RhTa5 in Cmmm, +2% uniaxial strain along [100] by r2SCAN => unit cell dimension a 3.342 angstrom, length of lattice vector b 13.56 angstrom, c-axis length 4.569 angstrom, mass per unit volume 16.16 g/cm3, average nearest-neighbour interatomic distance 2.790 angstrom, shortest bond length from Ta to its first coordination sphere 2.770 angstrom
O6P4S in P21/c by r2SCAN+D3(BJ) => unit cell dimension a 8.195 angstrom, length of lattice vector b 9.099 angstrom, c-axis length 9.460 angstrom, mass per unit volume 2.372 g/cm3, average nearest-neighbour interatomic distance 1.648 angstrom, lattice angle β of the conventional cell 90.11 °
B6Ca in Pm-3m by PBEsol => unit cell dimension a 4.130 angstrom, mass per unit volume 2.474 g/cm3, average nearest-neighbour interatomic distance 1.860 angstrom; vs lab value: a = 4.15 Å (B6Ca type (D21)), density 2.49 g/cm³ (cubic)
F6MgSrZn in P312 by HSE06 => unit cell dimension a 5.306 angstrom, c-axis length 5.211 angstrom, mass per unit volume 3.808 g/cm3, average nearest-neighbour interatomic distance 2.047 angstrom, shortest bond length from Mg to its first coordination sphere 1.990 angstrom, maximum first-shell bond length around magnesium 1.990 angstrom
CrRhTe in Cmcm, at 4 GPa by rVV10 => unit cell dimension a 3.783 angstrom, length of lattice vector b 15.88 angstrom, c-axis length 3.855 angstrom, mass per unit volume 8.105 g/cm3, average nearest-neighbour interatomic distance 2.502 angstrom, mean distance d_avg of the 10 nearest atoms from the Rh site 2.641 angstrom
AgCl6LaRb2 in Fm-3m by r2SCAN => unit cell dimension a 10.90 angstrom, mass per unit volume 3.235 g/cm3, average nearest-neighbour interatomic distance 2.933 angstrom, shortest bond length from Ag to its first coordination sphere 2.695 angstrom, maximum first-shell bond length around silver 2.695 angstrom
Cd2Hg2S3Te in P4mm by r2SCAN => unit cell dimension a 3.836 angstrom, c-axis length 13.09 angstrom, mass per unit volume 7.326 g/cm3, average nearest-neighbour interatomic distance 2.634 angstrom
ordered W0.5Mo0.5S2 in P-6m2 by r2SCAN+D3(BJ) => unit cell dimension a 3.169 angstrom, c-axis length 12.36 angstrom, mass per unit volume 6.305 g/cm3, average nearest-neighbour interatomic distance 2.403 angstrom
Ga6InP7 in I-4m2, +2% biaxial strain in the (110) plane by HSE06 => unit cell dimension a 3.904 angstrom, c-axis length 39.53 angstrom, mass per unit volume 4.137 g/cm3, average nearest-neighbour interatomic distance 2.399 angstrom, shortest bond length from Ga to its first coordination sphere 2.383 angstrom, maximum first-shell bond length around gallium 2.392 angstrom
TiNi5Cu2 in I4/mmm, -0.8% biaxial strain in the (001) plane by r2SCAN => unit cell dimension a 3.568 angstrom, c-axis length 13.95 angstrom, mass per unit volume 8.760 g/cm3, average nearest-neighbour interatomic distance 2.486 angstrom, shortest bond length from Ti to its first coordination sphere 2.504 angstrom, maximum first-shell bond length around titanium 2.523 angstrom
O6Pb2SnTi in Fm-3m by r2SCAN => unit cell dimension a 8.021 angstrom, mass per unit volume 8.713 g/cm3, average nearest-neighbour interatomic distance 2.145 angstrom
Ca2MnO3 in Immm by r2SCAN => unit cell dimension a 3.299 angstrom, length of lattice vector b 4.719 angstrom, c-axis length 9.874 angstrom, mass per unit volume 3.956 g/cm3, average nearest-neighbour interatomic distance 2.292 angstrom, shortest bond length from O to its first coordination sphere 2.264 angstrom
PtSe in R-3m by r2SCAN+rVV10 => unit cell dimension a 3.746 angstrom, c-axis length 19.39 angstrom, mass per unit volume 11.59 g/cm3, average nearest-neighbour interatomic distance 2.440 angstrom
CoLaSn6 in P4/mmm, at 1.5 GPa by r2SCAN => unit cell dimension a 4.427 angstrom, c-axis length 10.49 angstrom, mass per unit volume 7.350 g/cm3, average nearest-neighbour interatomic distance 2.855 angstrom, shortest bond length from Sn to its first coordination sphere 2.691 angstrom, maximum first-shell bond length around tin 3.463 angstrom
BGa3N3P in Cm, at 3 GPa by r2SCAN => unit cell dimension a 11.83 angstrom, length of lattice vector b 3.181 angstrom, c-axis length 5.572 angstrom, mass per unit volume 5.225 g/cm3, average nearest-neighbour interatomic distance 1.821 angstrom, shortest bond length from P to its first coordination sphere 1.929 angstrom
AgCuGa2Te3Se in P1, P1 order with 67% unlike pairs by r2SCAN => unit cell dimension a 6.066 angstrom, length of lattice vector b 6.100 angstrom, c-axis length 7.299 angstrom, mass per unit volume 5.835 g/cm3, average nearest-neighbour interatomic distance 2.527 angstrom
AlAs4Ga2In in Pm, -1.5% uniaxial strain along [100] by r2SCAN => unit cell dimension a 6.966 angstrom, length of lattice vector b 4.109 angstrom, c-axis length 7.074 angstrom, mass per unit volume 5.031 g/cm3, average nearest-neighbour interatomic distance 2.464 angstrom, shortest bond length from Ga to its first coordination sphere 2.437 angstrom
Ca2Sr2SiGe in P-4m2, at 1.5 GPa by HSE06 => unit cell dimension a 5.183 angstrom, c-axis length 7.321 angstrom, mass per unit volume 3.007 g/cm3, average nearest-neighbour interatomic distance 3.170 angstrom, shortest bond length from Ca to its first coordination sphere 3.168 angstrom, maximum first-shell bond length around calcium 3.177 angstrom
SiTe4Zr in Cmc21, at 1.5 GPa by r2SCAN+rVV10 => unit cell dimension a 3.949 angstrom, length of lattice vector b 15.66 angstrom, c-axis length 10.90 angstrom, mass per unit volume 6.207 g/cm3, average nearest-neighbour interatomic distance 2.685 angstrom, mean distance d_avg of the 4 nearest atoms from the Si site 2.656 angstrom
Cu4GeHg2S4Se4Si in P1, at 8 GPa by HSE06 => unit cell dimension a 6.445 angstrom, length of lattice vector b 6.482 angstrom, c-axis length 7.758 angstrom, mass per unit volume 6.408 g/cm3, average nearest-neighbour interatomic distance 2.246 angstrom, shortest bond length from Ge to its first coordination sphere 2.190 angstrom
CoCu3Ni in Imm2, at 20 GPa by PBEsol => unit cell dimension a 2.391 angstrom, length of lattice vector b 3.494 angstrom, c-axis length 12.03 angstrom, mass per unit volume 10.19 g/cm3, average nearest-neighbour interatomic distance 2.381 angstrom, shortest bond length from Co to its first coordination sphere 2.367 angstrom
AlAu2Ca2Ga3 in Cm, +2.4% uniaxial strain along [100] by r2SCAN => unit cell dimension a 10.58 angstrom, length of lattice vector b 4.441 angstrom, c-axis length 6.783 angstrom, mass per unit volume 7.405 g/cm3, average nearest-neighbour interatomic distance 2.736 angstrom, shortest bond length from Al to its first coordination sphere 2.626 angstrom
Mo2GaC in P-6m2 by r2SCAN => unit cell dimension a 2.915 angstrom, c-axis length 7.100 angstrom, mass per unit volume 8.698 g/cm3, average nearest-neighbour interatomic distance 2.316 angstrom, shortest bond length from Mo to its first coordination sphere 2.171 angstrom, maximum first-shell bond length around molybdenum 2.171 angstrom; vs lab value: Mo2GaC (P63/mmc): density 8.79 g/cm³ (theoretical density from lattice parameters)
AsC2Hf4Mg in P-6m2, -0.8% uniaxial strain along [0001] by r2SCAN => unit cell dimension a 3.350 angstrom, c-axis length 13.95 angstrom, mass per unit volume 10.26 g/cm3, average nearest-neighbour interatomic distance 2.461 angstrom, shortest bond length from Mg to its first coordination sphere 3.257 angstrom, maximum first-shell bond length around magnesium 3.350 angstrom
PtZn8 in I4/mmm, -1% biaxial strain in the (001) plane by r2SCAN => unit cell dimension a 8.082 angstrom, c-axis length 3.837 angstrom, mass per unit volume 9.515 g/cm3, average nearest-neighbour interatomic distance 2.686 angstrom, shortest bond length from Zn to its first coordination sphere 2.674 angstrom, maximum first-shell bond length around zinc 2.709 angstrom
Al6As5BP2 in Imm2, +1% biaxial strain in the (001) plane by r2SCAN => unit cell dimension a 3.900 angstrom, length of lattice vector b 3.909 angstrom, c-axis length 38.67 angstrom, mass per unit volume 3.433 g/cm3, average nearest-neighbour interatomic distance 2.377 angstrom, shortest bond length from Al to its first coordination sphere 2.374 angstrom
Al6Nb in C2/m, +0.8% uniaxial strain along [001] by r2SCAN => unit cell dimension a 9.533 angstrom, length of lattice vector b 2.838 angstrom, c-axis length 8.627 angstrom, mass per unit volume 3.683 g/cm3, average nearest-neighbour interatomic distance 2.769 angstrom, shortest bond length from Nb to its first coordination sphere 2.810 angstrom
Cs2K2Mg4Sb3As in I4mm by HSE06 => unit cell dimension a 6.805 angstrom, c-axis length 17.46 angstrom, mass per unit volume 3.619 g/cm3, average nearest-neighbour interatomic distance 3.106 angstrom
wadsleyite (Mg2SiO4) in Imma by r2SCAN => unit cell dimension a 5.694 angstrom, length of lattice vector b 11.43 angstrom, c-axis length 8.232 angstrom, mass per unit volume 3.489 g/cm3, average nearest-neighbour interatomic distance 1.780 angstrom, shortest bond length from Si to its first coordination sphere 1.636 angstrom; vs lab value: a = 5.7, b = 11.438, c = 8.257 Å (diffraction, on the paper's own axes), density 3.4729 g/cm³ (wadsleyite, X-ray density)
Al5HfMn2 in I4/mmm by r2SCAN => unit cell dimension a 3.950 angstrom, c-axis length 15.56 angstrom, mass per unit volume 5.790 g/cm3, average nearest-neighbour interatomic distance 2.628 angstrom
Ge2Pd3PtSi2 in P4mm by PBEsol => unit cell dimension a 3.414 angstrom, c-axis length 10.15 angstrom, mass per unit volume 10.05 g/cm3, average nearest-neighbour interatomic distance 2.475 angstrom
Pd6SbTa in P4/mmm by PBEsol => unit cell dimension a 3.942 angstrom, c-axis length 7.963 angstrom, mass per unit volume 12.63 g/cm3, average nearest-neighbour interatomic distance 2.740 angstrom